Nb6SbAl (space group Pm-3) | r2SCAN | ΔHf -0.29 eV/atom
W4MoAl (space group P4/mmm) | r2SCAN | (ρλ)_c 7.213 10⁻¹⁶ Ω m²
Al2PSb (space group R3m) | PBEsol (remark: without LO-TO splitting) | highest-frequency Γ mode without LO–TO splitting 427 cm⁻¹
body-centered tetragonal In, -0.8% uniaxial strain along [110] | PBEsol | room-temperature resistivity 7.3 uOhm cm [observed: unstrained In (I4/mmm): resistivity 8.8 μΩ cm (295 K, as compiled by Gall)]